crystal & symmetry & system & method & volume per atom [Å³ per atom] & experiment \\
\hline
ScS2 & C2/c & - & r²SCAN+rVV10 & 22 & - \\
La3Hf4N3 & R-3m & - & r²SCAN & 19 & - \\
Cu$_3$Si$_3$B$_2$ & P1, #1 & - & r²SCAN & 13 & - \\
K$_2$NiP & P$\bar{6}$m2, #187 & - & r²SCAN & 28 & - \\
NbTeF$_2$ & P$\bar{1}$, #2 & - & r²SCAN+rVV10 & 18 & - \\
Ti$_6$Mo$_2$Ge & R$\bar{3}$, #148 & - & r²SCAN & 16 & - \\
Cr2Mn2Ir3Pt & P-4m2 & - & r²SCAN & 14 & - \\
HoTi$_2$Al & P6$_3$/mmc, #194 & - & r²SCAN & 22 & - \\
BaVSi$_2$O$_6$ & I4/m, #87 & - & r²SCAN+U & 14 & - \\
scandium digermanide (ScGe$_2$) & Cmcm, #63 & without spin polarization & r²SCAN & 18 & - \\
Mg$_2$HgO$_3$ & R$\bar{3}$m, #166 & - & r²SCAN & 12 & - \\
Sr$_2$PtPI & R3m, #160 & - & r²SCAN+rVV10 & 28 & - \\
PrZn$_3$WN$_5$ & P2$_1$, #4 & - & r²SCAN & 14 & - \\
LiSi$_3$BO$_8$ & P$\bar{1}$, #2 & - & r²SCAN & 10 & - \\
AuSb4P5 & P1 & - & r²SCAN+rVV10 & 24 & - \\
Ru$_2$AgP$_3$ & P2$_1$/m, #11 & - & r²SCAN+rVV10 & 15 & - \\
CoGe$_2$S$_4$ & C2, #5 & - & r²SCAN & 22 & - \\
Ni$_4$AlPSe$_4$ & R3m, #160 & - & r²SCAN+rVV10 & 17 & - \\
Nb$_3$V$_2$Ge & C2, #5 & - & r²SCAN & 16 & - \\
NaAgFe2S4 & P21 & - & r²SCAN & 22 & - \\
Au$_2$InSn$_2$Si$_3$ & P$\bar{3}$m1, #164 & - & r²SCAN & 23 & - \\
holmium oxychloride (HoOCl) & P4/ncc, #130 & - & r²SCAN+rVV10 & 20 & HoOCl (P4/nmm): volume 16.68 Å³/atom (diffraction) \\
TlPr$_2$MnTe$_5$ & Pmmn, #59 & - & r²SCAN & 33 & - \\
Ag$_2$Ir$_2$O$_5$ & Pmm2, #25 & - & r²SCAN & 12 & - \\